{"formula": "rhombohedral CuInSe2", "sg": "R-3m, no. 166", "xc": "GGA-PBE", "atomic volume [A^3/atom]": 27.9, "observed": "CuInSe2 (I-42d): volume = 24.26 Å³/atom (diffraction)"}
{"formula": "GaAlN2", "sg": "R3m", "case": "+0.5% uniaxial strain along [1-100]", "xc": "GGA-PBEsol", "atomic volume [A^3/atom]": 11.0}